Simulation summary

LiLa2SbO6 (space group P21/c), element: Sb | r2SCAN, harmonic | lowest zone-center optical phonon frequency from r2SCAN (imaginary modes shown as negative) 75 cm^-1 | highest zone-centre mode frequency from r²SCAN, neglecting LO–TO splitting 660 cm^-1 | ω_min at cell-doubling q-points (r2SCAN, negative if imaginary) 60 cm^-1 | r2SCAN most negative phonon frequency (0 if no imaginary modes) 0 cm^-1 | phonon cutoff frequency from r2SCAN 668 cm^-1 | avg. phonon freq. (DFT, r2SCAN) 322 cm^-1
BaLaAl2O6 (space group P4/mmm) | r2SCAN, harmonic | lowest zone-center optical phonon frequency from r2SCAN (imaginary modes shown as negative) 105 cm^-1 | highest zone-centre mode frequency from r²SCAN, neglecting LO–TO splitting 624 cm^-1 | ω_min at cell-doubling q-points (r2SCAN, negative if imaginary) 77 cm^-1 | r2SCAN most negative phonon frequency (0 if no imaginary modes) 0 cm^-1 | phonon cutoff frequency from r2SCAN 718 cm^-1 | avg. phonon freq. (DFT, r2SCAN) 334 cm^-1
cubic Hf₂TcIr (space group Fm3̄m, #225) | r2SCAN, harmonic | lowest zone-center optical phonon frequency from r2SCAN (imaginary modes shown as negative) 151 cm^-1 | highest zone-centre mode frequency from r²SCAN, neglecting LO–TO splitting 206 cm^-1 | ω_min at cell-doubling q-points (r2SCAN, negative if imaginary) 98 cm^-1 | r2SCAN most negative phonon frequency (0 if no imaginary modes) 0 cm^-1 | phonon cutoff frequency from r2SCAN 227 cm^-1 | avg. phonon freq. (DFT, r2SCAN) 152 cm^-1
TaSeS (space group P3m1) | r2SCAN+rVV10, harmonic | lowest zone-center optical phonon frequency from r2SCAN (imaginary modes shown as negative) 154 cm^-1 | highest zone-centre mode frequency from r²SCAN, neglecting LO–TO splitting 359 cm^-1 | ω_min at cell-doubling q-points (r2SCAN, negative if imaginary) 24 cm^-1 | frequency of the most unstable phonon mode in r2SCAN with van der Waals corrections (negative, or 0 if none is unstable) -66 cm^-1 | phonon cutoff frequency from r2SCAN 367 cm^-1
tetragonal LuBe₂Si₂ (space group I4/mmm, #139) | r2SCAN, harmonic | lowest zone-center optical phonon frequency from r2SCAN (imaginary modes shown as negative) 71 cm^-1 | highest zone-centre mode frequency from r²SCAN, neglecting LO–TO splitting 492 cm^-1 | ω_min at cell-doubling q-points (r2SCAN, negative if imaginary) -53 cm^-1 | r2SCAN most negative phonon frequency (0 if no imaginary modes) -62 cm^-1 | phonon cutoff frequency from r2SCAN 506 cm^-1
ternary skutterudite Ge₃Ir₂Se₃ (space group R3̄, #148), element: Ge | r2SCAN+rVV10, harmonic | lowest zone-center optical phonon frequency from r2SCAN (imaginary modes shown as negative) 74 cm^-1 | highest zone-centre mode frequency from r²SCAN, neglecting LO–TO splitting 315 cm^-1 | ω_min at cell-doubling q-points (r2SCAN, negative if imaginary) 51 cm^-1 | r2SCAN most negative phonon frequency (0 if no imaginary modes) 0 cm^-1 | phonon cutoff frequency from r2SCAN 315 cm^-1 | avg. phonon freq. (DFT, r2SCAN) 185 cm^-1
chalcopyrite CaGeN₂ | r2SCAN, harmonic | lowest zone-center optical phonon frequency from r2SCAN (imaginary modes shown as negative) 145 cm^-1 | highest zone-centre mode frequency from r²SCAN, neglecting LO–TO splitting 785 cm^-1 | ω_min at cell-doubling q-points (r2SCAN, negative if imaginary) -39 cm^-1 | r2SCAN most negative phonon frequency (0 if no imaginary modes) -39 cm^-1 | phonon cutoff frequency from r2SCAN 822 cm^-1
cubic CaIrH₃ (space group Pm3̄m, #221), element: Ir | r2SCAN, harmonic | lowest zone-center optical phonon frequency from r2SCAN (imaginary modes shown as negative) 159 cm^-1 | highest zone-centre mode frequency from r²SCAN, neglecting LO–TO splitting 1164 cm^-1 | ω_min at cell-doubling q-points (r2SCAN, negative if imaginary) 73 cm^-1 | r2SCAN most negative phonon frequency (0 if no imaginary modes) 0 cm^-1 | phonon cutoff frequency from r2SCAN 1464 cm^-1 | avg. phonon freq. (DFT, r2SCAN) 612 cm^-1
tetragonal ReAlGe (space group I4mm, #107), element: Ge | r2SCAN, harmonic | lowest zone-center optical phonon frequency from r2SCAN (imaginary modes shown as negative) 186 cm^-1 | highest zone-centre mode frequency from r²SCAN, neglecting LO–TO splitting 397 cm^-1 | ω_min at cell-doubling q-points (r2SCAN, negative if imaginary) 129 cm^-1 | r2SCAN most negative phonon frequency (0 if no imaginary modes) 0 cm^-1 | phonon cutoff frequency from r2SCAN 414 cm^-1 | avg. phonon freq. (DFT, r2SCAN) 227 cm^-1
NaCuH3 (space group I4/mcm) | r2SCAN, harmonic | lowest zone-center optical phonon frequency from r2SCAN (imaginary modes shown as negative) 131 cm^-1 | highest zone-centre mode frequency from r²SCAN, neglecting LO–TO splitting 1399 cm^-1 | ω_min at cell-doubling q-points (r2SCAN, negative if imaginary) 126 cm^-1 | r2SCAN most negative phonon frequency (0 if no imaginary modes) 0 cm^-1 | phonon cutoff frequency from r2SCAN 1432 cm^-1 | avg. phonon freq. (DFT, r2SCAN) 627 cm^-1
orthorhombic Cs₂PoSeS (space group Imm2, #44) | r2SCAN, harmonic | lowest zone-center optical phonon frequency from r2SCAN (imaginary modes shown as negative) 34 cm^-1 | highest zone-centre mode frequency from r²SCAN, neglecting LO–TO splitting 221 cm^-1 | ω_min at cell-doubling q-points (r2SCAN, negative if imaginary) 20 cm^-1 | r2SCAN most negative phonon frequency (0 if no imaginary modes) 0 cm^-1 | phonon cutoff frequency from r2SCAN 242 cm^-1 | avg. phonon freq. (DFT, r2SCAN) 90 cm^-1
tetragonal Li₈Ca₃MgF₁₆ (space group I4/mmm, #139) | r2SCAN, harmonic | lowest zone-center optical phonon frequency from r2SCAN (imaginary modes shown as negative) 31 cm^-1 | highest zone-centre mode frequency from r²SCAN, neglecting LO–TO splitting 633 cm^-1 | ω_min at cell-doubling q-points (r2SCAN, negative if imaginary) 18 cm^-1 | r2SCAN most negative phonon frequency (0 if no imaginary modes) 0 cm^-1 | phonon cutoff frequency from r2SCAN 658 cm^-1 | avg. phonon freq. (DFT, r2SCAN) 307 cm^-1
Cs2W3O9(TeO3) (space group P63), element: Te | r2SCAN, harmonic | lowest zone-center optical phonon frequency from r2SCAN (imaginary modes shown as negative) 27 cm^-1 | highest zone-centre mode frequency from r²SCAN, neglecting LO–TO splitting 972 cm^-1 | ω_min at cell-doubling q-points (r2SCAN, negative if imaginary) 20 cm^-1 | r2SCAN most negative phonon frequency (0 if no imaginary modes) 0 cm^-1 | phonon cutoff frequency from r2SCAN 976 cm^-1 | avg. phonon freq. (DFT, r2SCAN) 350 cm^-1
BaSn5 (space group P6/mmm) | r2SCAN, harmonic | lowest zone-center optical phonon frequency from r2SCAN (imaginary modes shown as negative) 31 cm^-1 | highest zone-centre mode frequency from r²SCAN, neglecting LO–TO splitting 137 cm^-1 | ω_min at cell-doubling q-points (r2SCAN, negative if imaginary) 10 cm^-1 | r2SCAN most negative phonon frequency (0 if no imaginary modes) 0 cm^-1 | phonon cutoff frequency from r2SCAN 141 cm^-1 | avg. phonon freq. (DFT, r2SCAN) 76 cm^-1
rhombohedral ZrP₂O₆ (space group R3̄, #148) | r2SCAN, harmonic | lowest zone-center optical phonon frequency from r2SCAN (imaginary modes shown as negative) 74 cm^-1 | highest zone-centre mode frequency from r²SCAN, neglecting LO–TO splitting 1144 cm^-1 | ω_min at cell-doubling q-points (r2SCAN, negative if imaginary) 67 cm^-1 | r2SCAN most negative phonon frequency (0 if no imaginary modes) 0 cm^-1 | phonon cutoff frequency from r2SCAN 1250 cm^-1 | avg. phonon freq. (DFT, r2SCAN) 483 cm^-1
NaCl-type silver iodide, element: Ag | r2SCAN, harmonic | lowest zone-center optical phonon frequency from r2SCAN (imaginary modes shown as negative) 58 cm^-1 | highest zone-centre mode frequency from r²SCAN, neglecting LO–TO splitting 58 cm^-1 | ω_min at cell-doubling q-points (r2SCAN, negative if imaginary) 22 cm^-1 | r2SCAN most negative phonon frequency (0 if no imaginary modes) 0 cm^-1 | phonon cutoff frequency from r2SCAN 104 cm^-1 | avg. phonon freq. (DFT, r2SCAN) 61 cm^-1 [measured: AgI (P63mc): highest zone-centre phonon = 112 cm⁻¹ (nanostructure, Raman scattering)]
rhombohedral nickel trifluoride (NiF₃) (space group R3̄, #148) | harmonic phonons (r2SCAN, with PBE+U's Born charges) | lowest zone-center optical phonon frequency from r2SCAN (imaginary modes shown as negative) 170 cm^-1 | highest zone-centre mode frequency from r²SCAN, neglecting LO–TO splitting 605 cm^-1 | ω_min at cell-doubling q-points (r2SCAN, negative if imaginary) 105 cm^-1 | r2SCAN most negative phonon frequency (0 if no imaginary modes) 0 cm^-1 | phonon cutoff frequency from r2SCAN 652 cm^-1 | avg. phonon freq. (DFT, r2SCAN) 333 cm^-1
rhombohedral Li₈SrSi (space group R3̄m, #166), element: Sr | r2SCAN, harmonic | lowest zone-center optical phonon frequency from r2SCAN (imaginary modes shown as negative) 66 cm^-1 | highest zone-centre mode frequency from r²SCAN, neglecting LO–TO splitting 403 cm^-1 | ω_min at cell-doubling q-points (r2SCAN, negative if imaginary) -53 cm^-1 | r2SCAN most negative phonon frequency (0 if no imaginary modes) -53 cm^-1 | phonon cutoff frequency from r2SCAN 413 cm^-1
SrCaPd2H4 (space group P4/mmm) | r2SCAN, harmonic | lowest zone-center optical phonon frequency from r2SCAN (imaginary modes shown as negative) 85 cm^-1 | highest zone-centre mode frequency from r²SCAN, neglecting LO–TO splitting 1093 cm^-1 | ω_min at cell-doubling q-points (r2SCAN, negative if imaginary) 52 cm^-1 | r2SCAN most negative phonon frequency (0 if no imaginary modes) 0 cm^-1 | phonon cutoff frequency from r2SCAN 1093 cm^-1 | avg. phonon freq. (DFT, r2SCAN) 465 cm^-1
monoclinic RuRhSb₂ (space group P2₁/c, #14), element: Sb | r2SCAN, harmonic | lowest zone-center optical phonon frequency from r2SCAN (imaginary modes shown as negative) 76 cm^-1 | highest zone-centre mode frequency from r²SCAN, neglecting LO–TO splitting 243 cm^-1 | ω_min at cell-doubling q-points (r2SCAN, negative if imaginary) 57 cm^-1 | r2SCAN most negative phonon frequency (0 if no imaginary modes) 0 cm^-1 | phonon cutoff frequency from r2SCAN 255 cm^-1 | avg. phonon freq. (DFT, r2SCAN) 158 cm^-1
rhombohedral titanium disulfide (TiS₂) (space group R3̄m, #166) | r2SCAN+rVV10, harmonic | lowest zone-center optical phonon frequency from r2SCAN (imaginary modes shown as negative) 131 cm^-1 | highest zone-centre mode frequency from r²SCAN, neglecting LO–TO splitting 378 cm^-1 | ω_min at cell-doubling q-points (r2SCAN, negative if imaginary) -53 cm^-1 | largest-magnitude imaginary phonon wavenumber from r2SCAN (written as a negative number, 0 if there is none) -53 cm^-1 | phonon cutoff frequency from r2SCAN 399 cm^-1
cubic Ru₂CdTe (space group Fm3̄m, #225), element: Te | r2SCAN, harmonic | lowest zone-center optical phonon frequency from r2SCAN (imaginary modes shown as negative) 114 cm^-1 | highest zone-centre mode frequency from r²SCAN, neglecting LO–TO splitting 184 cm^-1 | ω_min at cell-doubling q-points (r2SCAN, negative if imaginary) 87 cm^-1 | r2SCAN most negative phonon frequency (0 if no imaginary modes) 0 cm^-1 | phonon cutoff frequency from r2SCAN 207 cm^-1 | avg. phonon freq. (DFT, r2SCAN) 135 cm^-1
fcc scandium dihydride, element: Sc | r2SCAN, harmonic | lowest zone-center optical phonon frequency from r2SCAN (imaginary modes shown as negative) 998 cm^-1 | highest zone-centre mode frequency from r²SCAN, neglecting LO–TO splitting 1231 cm^-1 | ω_min at cell-doubling q-points (r2SCAN, negative if imaginary) 179 cm^-1 | r2SCAN most negative phonon frequency (0 if no imaginary modes) 0 cm^-1 | phonon cutoff frequency from r2SCAN 1269 cm^-1 | avg. phonon freq. (DFT, r2SCAN) 811 cm^-1
monoclinic Cs₂Li₂ZrTe₄ (space group C2/m, #12) | r2SCAN, harmonic | lowest zone-center optical phonon frequency from r2SCAN (imaginary modes shown as negative) 44 cm^-1 | highest zone-centre mode frequency from r²SCAN, neglecting LO–TO splitting 354 cm^-1 | ω_min at cell-doubling q-points (r2SCAN, negative if imaginary) 23 cm^-1 | r2SCAN most negative phonon frequency (0 if no imaginary modes) 0 cm^-1 | phonon cutoff frequency from r2SCAN 366 cm^-1 | avg. phonon freq. (DFT, r2SCAN) 133 cm^-1
rhombohedral ordered Rb₀.₅K₀.₅IO₃ (space group R3, #146) | r2SCAN+rVV10, harmonic | lowest zone-center optical phonon frequency from r2SCAN (imaginary modes shown as negative) 69 cm^-1 | highest zone-centre mode frequency from r²SCAN, neglecting LO–TO splitting 799 cm^-1 | ω_min at cell-doubling q-points (r2SCAN, negative if imaginary) 30 cm^-1 | r2SCAN most negative phonon frequency (0 if no imaginary modes) 0 cm^-1 | phonon cutoff frequency from r2SCAN 824 cm^-1 | avg. phonon freq. (DFT, r2SCAN) 288 cm^-1
ZrTeSe (space group P3m1), at: A | r2SCAN+rVV10, harmonic | lowest zone-center optical phonon frequency from r2SCAN (imaginary modes shown as negative) 100 cm^-1 | highest zone-centre mode frequency from r²SCAN, neglecting LO–TO splitting 238 cm^-1 | ω_min at cell-doubling q-points (r2SCAN, negative if imaginary) 24 cm^-1 | r2SCAN most negative phonon frequency (0 if no imaginary modes) 0 cm^-1 | phonon cutoff frequency from r2SCAN 242 cm^-1 | avg. phonon freq. (DFT, r2SCAN) 130 cm^-1
KNbWO6 (space group Ima2) | r2SCAN, harmonic | lowest zone-center optical phonon frequency from r2SCAN (imaginary modes shown as negative) -12 cm^-1 | highest zone-centre mode frequency from r²SCAN, neglecting LO–TO splitting 972 cm^-1 | ω_min at cell-doubling q-points (r2SCAN, negative if imaginary) 12 cm^-1 | r2SCAN most negative phonon frequency (0 if no imaginary modes) -12 cm^-1 | phonon cutoff frequency from r2SCAN 979 cm^-1
tetragonal LaAcAl₂O₆ (space group P4/mmm, #123), at: M | r2SCAN, harmonic | lowest zone-center optical phonon frequency from r2SCAN (imaginary modes shown as negative) 91 cm^-1 | highest zone-centre mode frequency from r²SCAN, neglecting LO–TO splitting 692 cm^-1 | ω_min at cell-doubling q-points (r2SCAN, negative if imaginary) 58 cm^-1 | r2SCAN most negative phonon frequency (0 if no imaginary modes) 0 cm^-1 | phonon cutoff frequency from r2SCAN 766 cm^-1 | avg. phonon freq. (DFT, r2SCAN) 366 cm^-1
CsCu4S3 (space group P4/mmm), element: Cu | r2SCAN, harmonic | lowest zone-center optical phonon frequency from r2SCAN (imaginary modes shown as negative) 50 cm^-1 | highest zone-centre mode frequency from r²SCAN, neglecting LO–TO splitting 285 cm^-1 | ω_min at cell-doubling q-points (r2SCAN, negative if imaginary) 30 cm^-1 | r2SCAN most negative phonon frequency (0 if no imaginary modes) 0 cm^-1 | phonon cutoff frequency from r2SCAN 306 cm^-1 | avg. phonon freq. (DFT, r2SCAN) 143 cm^-1
tetragonal K₄OBr₂ (space group I4/mmm, #139), element: K | r2SCAN+rVV10, harmonic | lowest zone-center optical phonon frequency from r2SCAN (imaginary modes shown as negative) 53 cm^-1 | highest zone-centre mode frequency from r²SCAN, neglecting LO–TO splitting 301 cm^-1 | ω_min at cell-doubling q-points (r2SCAN, negative if imaginary) 20 cm^-1 | r2SCAN most negative phonon frequency (0 if no imaginary modes) 0 cm^-1 | phonon cutoff frequency from r2SCAN 354 cm^-1 | avg. phonon freq. (DFT, r2SCAN) 123 cm^-1
cubic CuBeSi (space group F4̄3m, #216) | r2SCAN, harmonic | lowest zone-center optical phonon frequency from r2SCAN (imaginary modes shown as negative) 301 cm^-1 | highest zone-centre mode frequency from r²SCAN, neglecting LO–TO splitting 354 cm^-1 | ω_min at cell-doubling q-points (r2SCAN, negative if imaginary) 81 cm^-1 | r2SCAN most negative phonon frequency (0 if no imaginary modes) 0 cm^-1 | phonon cutoff frequency from r2SCAN 403 cm^-1 | avg. phonon freq. (DFT, r2SCAN) 279 cm^-1
tetragonal LiAlSn₂As₄ (space group I4̄, #82) | r2SCAN+rVV10, harmonic | lowest zone-center optical phonon frequency from r2SCAN (imaginary modes shown as negative) 68 cm^-1 | highest zone-centre mode frequency from r²SCAN, neglecting LO–TO splitting 431 cm^-1 | ω_min at cell-doubling q-points (r2SCAN, negative if imaginary) 42 cm^-1 | r2SCAN most negative phonon frequency (0 if no imaginary modes) 0 cm^-1 | phonon cutoff frequency from r2SCAN 435 cm^-1 | avg. phonon freq. (DFT, r2SCAN) 200 cm^-1